First-principles data

According to vdW-DF-cx, C4OS5 (Pc) (at 2 GPa) has a calculated direct band gap of 1.500 eV. According to DD-r²SCANH, monoclinic silver carbonate (uniaxial [100] strain of +0.75%) has a calculated direct band gap of 3.313 eV. In experiments on unstrained ZnTe (cubic, F-43m), the band gap is 2.26 eV (300 K). At the HLE17 level, zinc telluride (P6_422) (-3.6% (11-20) biaxial strain) shows a calculated direct band gap of 0.796 eV. At the vdW-DF-cx level, FePSe (P21/c) (+1.5% uniaxial strain along [001]) shows a calculated direct band gap of 0.625 eV. According to HSE06 hybrid DFT, ScTlS2 (R-3m) has a calculated direct band gap of 2.629 eV and a hole effective mass (harmonic mean over directions) of 0.319 m_0. At the rev-vdW-DF2 level, pyrite platinum pernitride (under uniaxial strain of +1.5% in the [001] direction, other dimensions fixed) shows a calculated direct band gap of 1.809 eV. According to HSE06+D3(BJ), C4H10N2S4 (P2_1/c) has a calculated direct band gap of 1.649 eV. Experiment gives unstrained C (diamond, Fd-3m) a smallest direct gap of 7.02 eV (single crystal, 295 K, reflectance). According to r2SCAN meta-GGA, C (C2/m) (+1% uniaxial strain along [100]) has a calculated direct band gap of 5.063 eV. According to rev-vdW-DF2, LaInS2 (R-3m) (at 1 GPa) has a calculated direct band gap of 2.012 eV. According to HLE16, thallium(I) telluride (P-3m1) ((0001) plane strained biaxially by +4.5%, remaining dimensions unchanged) has a calculated direct band gap of 1.715 eV. At the r2SCAN meta-GGA level, HfZrPdS6 (P1) (-1% (010) biaxial strain) shows a calculated direct band gap of 0.923 eV. At the HSE06 hybrid DFT level, Hg3HfSe2Br6 (P21/c) (+3.38% shear strain between [100] and [010]) shows a calculated direct band gap of 3.074 eV, a total energy per atom referenced to zero strain of 1.159 meV atom⁻¹ and a shear stress τ of 0.355 GPa. At the HSE06 hybrid DFT level, GeSb6S10 (R-3m) (at 1.5 GPa) shows a calculated direct band gap of 0.608 eV. At the DFT (PBEsol) level, ScBi2SeS3Cl (Cm) (remark: doubtful: it relaxed to a cell whose proportions differ from the given one's by over 8%) shows a calculated direct band gap of 1.731 eV. According to evGW0@PBEsol, NaF5 (I4_1/amd) (at 20 GPa) has a calculated direct band gap of 1.556 eV and a median ħω of optical transitions of 1.873 eV. According to HSEsol, InAl4PSb4 (I-4) (at 1 GPa) has a calculated direct band gap of 2.009 eV and a hole effective mass (harmonic mean over directions) of 0.238 m_0. In experiments on MoO3 (orthorhombic alpha-MoO3, Pnma), the smallest direct gap is 3.2 eV (nanostructure, diffuse reflectance spectroscopy). At the r2SCAN meta-GGA level, β′-molybdenum trioxide (P2_1/c) (at 4.5 GPa) shows a calculated direct band gap of 2.265 eV. According to vdW-DF, In7GaSe4S4 (P3m1) (uniaxial [0001] strain of +1.5%) has a calculated direct band gap of 0.850 eV. According to DD-RSH-CAM, CsMgBiCl6 (P312) (at 3 GPa) has a calculated direct band gap of 6.194 eV and a median ħω of optical transitions of 11.65 eV. According to GW (G0W0 from HSE06), InGa2TeSe2 (P3m1) (-1% (0001) biaxial strain) has a calculated direct band gap of 1.478 eV. According to DFT-LDA, delafossite silver aluminate (R-3m) has a calculated direct band gap of 2.761 eV. According to HSE06 hybrid DFT, ordered PbS0.5Te0.5 (C2/m) has a calculated direct band gap of 1.073 eV. At the B1WC level, Cd2Hg3S2Se3 (Cm) (-3.6% (100) biaxial strain) shows a calculated direct band gap of 0.458 eV. At the r²SCANh level, Cd6S5Se (C222) shows a calculated direct band gap of 1.985 eV. At the HSE06+D3(BJ) level, CH3Br (P21/c) shows a calculated direct band gap of 5.728 eV. At the HSE06 hybrid DFT level, In3TlAl2Sb6 (Pmm2) shows a calculated direct band gap of 0.403 eV. At the Hartree-Fock level, SrZnBiF (P4/nmm) shows a calculated direct band gap of 5.375 eV. According to DFT-LDA, Sr2SeI2 (R-3m) has a calculated direct band gap of 3.405 eV. At the r2SCAN meta-GGA level, SrLa2SnO6 (R3) shows a calculated direct band gap of 4.471 eV. At the DFT-LDA level, C5H5FBrN (P2_1/m) shows a calculated direct band gap of 2.259 eV. In the lab, unstrained Zn2SiO4 (willemite, R-3) shows a band gap of 5.4 eV. According to r2SCAN meta-GGA, modified spinel zinc silicate (+1.5% (001) biaxial strain) has a calculated direct band gap of 3.056 eV. According to HSE06 hybrid DFT, Na2BePbP2 (P3m1) (-3% biaxial strain in the (0001) plane) has a calculated direct band gap of 0.843 eV, a total energy per atom referenced to zero strain of 18.49 meV atom⁻¹ and a mean in-plane stress (negative in compression) of -4.711 GPa.